Q: What does DFT (LDA) give for the β-WP$_{2}$(0 1 0) surface (film thickness 16.6 Å)?
A: The E$_{vac}$ − E$_{F}$ is 5.13 eV.

Q: What does DFT-PBEsol give for PbTiO$_{3}$ (I4/mcm)?
A: The volume per atom is 12.1 Å³ per atom.
Experimentally, PbTiO3 (P4mm) has a volume of 12.62 Å³/atom (298 K, diffraction).